{"formula": "C54 TiSi2 (001) surface", "sg": "Fddd, orthorhombic", "case": "8.5 Å film", "xc": "PET-OMat-S (machine-learned potential)", "γ_surf [J m⁻²]": 1.70}
{"formula": "ZnGeN2", "sg": "P21/c", "case": "(010) surface, 15.9 Å film", "xc": "HSE06@PBE", "calculated VBM–CBM gap [eV]": 2.92, "experiment": "bulk ZnGeN2 (Pna21): band gap = 3.2 eV (powder, diffuse reflectance at room temperature)"}
{"formula": "Sr3As4", "sg": "Fdd2", "case": "(010) surface, 13.3 Å film", "xc": "WC", "remark": "doubtful: it includes the strain energy of another functional's geometry", "γ_surf [J m⁻²]": 0.54}
{"formula": "CaH2O2", "case": "neutral Ca vacancy in a sheet, 35-atom cell", "xc": "DFT-r2SCAN", "WF [eV]": 5.73}
{"formula": "HgMg3S3Se", "sg": "P3m1", "case": "(11-20) surface, 10.3 Å film", "xc": "DFT-PBE", "ionization potential (IP) [eV]": 5.87}
{"formula": "Ta3WMo2", "sg": "Amm2", "case": "Ag substituting for Mo (14-fold site), 25% Ag", "xc": "DFT-PBEsol", "near-Fermi-level density of states (DOS, window half-width ≈ 0.4 eV) [states/eV per atom]": 0.776}
{"formula": "TiTaNb2N4", "sg": "P3m1, trigonal", "case": "neutral vacancy on the Ti sublattice, under +1.5% of biaxial strain in the (0001) plane, 32-atom cell", "xc": "DFT-r2SCAN", "remark": "doubtful: the average over energy may be far from the value at the Fermi level itself, and can even change the other way", "near-Fermi-level density of states (DOS, window half-width ≈ 0.4 eV) [states/eV per atom]": 0.256}
{"formula": "GeSi5", "sg": "Imm2, orthorhombic", "xc": "DFT (LDA)", "remark": "doubtful: it includes the strain energy of another functional's geometry", "E_f [eV atom⁻¹]": 0.01}
{"formula": "Li3Mg3Ag2", "sg": "Amm2, orthorhombic", "case": "neutral interstitial Li, 32-atom cell", "xc": "DFT-PBEsol", "remark": "doubtful: the result may have an error that comes from the set-up or the analysis", "maximum host-atom displacement [Å]": 2.382}
{"formula": "Sr2PdO3", "case": "(001)-oriented film, about 13 Å thick, with Ca for the outermost Sr", "xc": "optB88-vdW", "calculated VBM–CBM gap [eV]": 0.51}
{"formula": "Si (001) surface", "case": "9.5 Å film, hydrogen-capped", "xc": "DFT-r2SCAN", "CBM depth below vacuum [eV]": 3.74}
{"formula": "orthorhombic-I HfO2 (001) surface", "sg": "Pbca, orthorhombic", "case": "10.1 Å film", "xc": "HSE06@PBE", "calculated Eg^dir [eV]": 5.175, "experiment": "bulk HfO2 (monoclinic, P21/c): smallest direct gap = 5.61 eV (powder, 300 K, diffuse reflectance)"}
{"formula": "Cu3Sn (0001) surface", "sg": "P63/mmc, hexagonal", "case": "6.4 Å film", "xc": "MS2", "calculated VBM–CBM gap [eV]": 0.00, "experiment": "bulk Cu3Sn (phase not stated): band gap = 0 eV (a metal, no gap)"}
{"formula": "ZnO", "case": "N-on-O substitution, 12.5% N", "xc": "DFT-PBE", "remark": "doubtful: the moment doesn't fit the electron count, so bands are partly filled on this k-mesh", "net magnetic moment of the simulation cell (spin only) [μB]": 0.846, "maximum site-projected spin moment [μB]": 0.425}
{"formula": "InAl2P3", "sg": "P3m1", "case": "neutral Al-on-P antisite (next to 1 Al and 3 In), 24-atom cell", "xc": "DFT-PBE", "average nearest-neighbor outward relaxation at the defect site [Å]": 0.104, "maximum host-atom displacement [Å]": 0.282}
{"formula": "B2 CoFe (110) surface", "sg": "Pm-3m, cubic", "case": "6.0 Å film", "xc": "DFT-PBE", "magnetic moment [Bohr magnetons per atom]": 2.27}
{"formula": "Hf2CN", "sg": "C2/m, monoclinic", "xc": "DFT-PBE", "E_f [eV atom⁻¹]": -1.39}
{"formula": "WSe2", "case": "2D sheet", "xc": "rev-vdW-DF2", "CBM depth below vacuum [eV]": 3.70}
{"formula": "Al2PAs", "sg": "P3m1", "case": "(11-20) surface, 7.9 Å film", "xc": "DFT-PBE", "ionization potential (IP) [eV]": 5.80}
{"formula": "CdHg3Se4", "sg": "P-43m", "xc": "DFT-PBE", "remark": "doubtful", "polycrystalline longitudinal sound velocity [km s⁻¹]": 2.906, "transverse sound velocity vt of the polycrystalline aggregate [km s⁻¹]": 1.308, "Debye temperature ΘD from the average sound velocity [K]": 140.4}
{"formula": "HfSiC2", "sg": "R3m", "case": "(11-20) surface, 9.8 Å film", "xc": "DFT-PBE", "CBM depth below vacuum [eV]": 2.92}
{"formula": "Cr2Tl (100) surface", "sg": "I4/mmm, tetragonal", "case": "6.1 Å film", "xc": "DFT-PBE", "remark": "doubtful", "near-Fermi-level density of states (DOS, window half-width ≈ 0.2 eV) [states/eV per atom]": 0.821}
{"formula": "WAlN2", "sg": "P3m1", "xc": "SevenNet-0 (machine-learned potential)", "remark": "without LO-TO splitting", "highest phonon wavenumber at q = 0 (without LO–TO splitting) [cm-1]": 731}
{"formula": "Li2Ag2Sn2SbAs3", "sg": "Fmm2", "xc": "PET-OMat-S (machine-learned potential)", "volume [Å3/atom]": 24.9}